DFT results

formula; space group; system; measured; method; remark; result
Ca2PbO4; Pbam; -; -; HSE06@PBE; -; calculated min. direct gap 2.806 eV
rutile CrO2; -; (100) surface plane, 8.8 Å thick; -; PBEsol; -; "density of states within about 0.2 eV of the Fermi energy 0.362 states/eV per atom; spin polarization ratio near the Fermi energy 100 %; maximum site-projected spin moment 1.740 μ_B"
CoNiSi4; R-3m; -; -; PBE; -; density of states within about 0.4 eV of the Fermi energy 0.195 states/eV per atom
t-Se; -; -; hole mass 1.4 m_e (trigonal, density-of-states); revPBE+D3(BJ); -; hole effective mass (harmonic mean over directions) 0.195 m0
TiO2; Pnma; (001) surface, 13.5 Å film; TiO2 (rutile, P42/mnm): mean surface energy 2.2 J/m² (surface enthalpy); PBEsol; -; surface formation energy 0.79 J m-2
Ge4Si3C; R3m; -; -; r2SCAN; -; calculated Eg 0.00 eV
WGeSi; I4mm; (100) surface plane, 9.9 Å thick; -; LDA; doubtful: it includes the strain energy of another functional's geometry; surface formation energy 2.64 J m-2
SnOS; P213; (001) surface plane, 5.7 Å thick; -; PBEsol; -; surface formation energy 0.38 J m-2
rhombohedral graphite (C); R-3m; two-dimensional crystal, 5-layer stack; -; rev-vdW-DF2; -; "mean nearest-neighbour (NN) spacing 1.423 Å; separation of the outermost nuclei along the surface normal 13.29 Å; average interlayer spacing 3.323 Å"
Ga4AlIn3P8; Pm; -; -; r2SCAN; doubtful: it includes the strain energy of another functional's geometry; excess enthalpy over a mechanical mixture of Pm GaAlP2 and Pm GaInP2 2.213 meV/atom
Sc3AlInN5; Cm; -; -; PBEsol; -; average ε∞ 8.868
TiVSi4; F222; -; -; SevenNet-0 (machine-learned potential); -; lowest zone-center optical phonon frequency (negative if imaginary) 147.3 cm-1
Hf2CuAl3; Cm; (010) surface plane, 4.3 Å thick; -; PBEsol; -; "mean nearest-neighbour (NN) spacing 2.673 Å; film thickness (nucleus to nucleus) 2.679 Å; minimum nearest-neighbour distance 2.577 Å"
MoReS4; -; neutral Mo vacancy defect (v_Mo) in a sheet, 36-atom host supercell; -; PBEsol; -; density of states within about 0.4 eV of the Fermi energy 0.173 states/eV per atom
In6Se5S; Cm; neutral Se vacancy defect (v_Se) (site 1 of 5), 36-atom host supercell; -; PBE+D3(BJ); -; "mean outward NN displacement Δr around the defect -0.315 Å; maximum host-atom displacement Δr_max 0.360 Å"
zinc-blende SiGe; F-43m; neutral Ge vacancy, 32-atom cell; -; r2SCAN; -; "mean outward NN displacement Δr around the defect -0.150 Å; maximum host-atom displacement Δr_max 0.150 Å"
Li2PdO2; Immm; (010) surface plane, 7.6 Å thick; -; r2SCAN; -; calculated Eg 1.37 eV
HfZrSe2Te2; -; two-dimensional crystal; -; SevenNet-0 (machine-learned potential); doubtful: the cell and its end members may not have kept one structure; ΔE_mix vs. isostructural 2D HfSeTe and 2D ZrSeTe -0.192 meV/atom
Mn3Ge; Pm-3m; -; -; PBEsol; -; E_f -0.07 eV/atom
CsCl-type CsAu; -; (110) surface plane, 6.2 Å thick; -; PBE; -; calculated min. direct gap 1.957 eV
ε-MoO3; -; -; MoO3 (orthorhombic alpha-MoO3, Pnma): band gap 3.2 eV; rVV10; -; "calculated largest gap near EF 1.848 eV; calculated energy gap between occupied and unoccupied states 1.848 eV"
IrTe2; P-3m1; (10-10) surface, 6.8 Å film; IrTe2 (P-3m1): work function 5.3 eV (single crystal, (001) face, 298 K, photoemission secondary-electron edge); optB88-vdW; -; work function Φ 4.81 eV
HfMoSi; Pnma; (010) surface plane, 3.5 Å thick; -; PBEsol; -; work function Φ 3.98 eV
PdAu; P-6m2; (11-20) surface plane, 4.2 Å thick; -; EAM (force field); -; surface formation energy 1.46 J m-2